First-principles data

In the lab, unstrained CoGa (Pm-3m) shows a volume of 11.98 Å³/atom (diffraction). CsCl-type CoGa (-4.5% biaxial strain in the (001) plane) was studied in DFT (PBEsol), where its volume per atom equals 11 Å³ per atom.
Within EAM (force field), Fe2PtNi9 (P4/mmm) (+1% uniaxial strain along [100]) is found to have a strain energy per atom of 0.375 meV atom⁻¹ and a uniaxial stress (tension positive) of 1.101 GPa.
Sc5InN6 (P4/mmm) was studied in DFT (PBEsol), where its incompressibility equals 206 GPa.
Within PBE+D3(BJ), In2TeSe (R3m) (remark: without LO-TO splitting) is found to have a highest Γ-point phonon frequency of 208 cm^-1.
Within HSE06@PBE, Y2HfGeO7 (Cm) (at 5 GPa) is found to have a calculated bandgap energy of 3.7 eV.
Within PBE+D3(BJ), LaBiN2Br2 (Pmm2) is found to have a formation energy per atom of -0.5 eV/atom.
MgZnO2 (P-6m2) (-1% biaxial strain in the (10-10) plane) was studied in PET-OMAD-S (machine-learned potential), where its volume per atom equals 11 Å³ per atom.
Measurements on PbI2 (P-3m1) find a band gap of 2.55 eV (a direct gap, at about 4 K, from the exciton series). 6R-PbI2 (R-3m) was studied in r2SCAN0, where its calculated bandgap energy equals 3.8 eV.
HfVO4 (P21) was studied in HSE03, where its maximum local spin moment equals 1.007 μB.
Within PET-MAD-S 1.6 (machine-learned potential), K2CuBiBr6 (Fm-3m) (at 1 GPa) is found to have a volume per atom of 32 Å³ per atom.
Within DFT (r2SCAN), ZrVN2 (P4/mmm) (remark: doubtful) is found to have a total magnetic moment per atom of 0.5 μB per atom.
Within DFT (r2SCAN), SrMn2P2O8 (P-3) is found to have a total magnetic moment per atom of 0.0 μB per atom.